Computed values

GeAsSe (Pnna) by rVV10 => volume per atom 26.7 Å³/atom; vs experiment: volume = 24.94 Å³/atom (diffraction)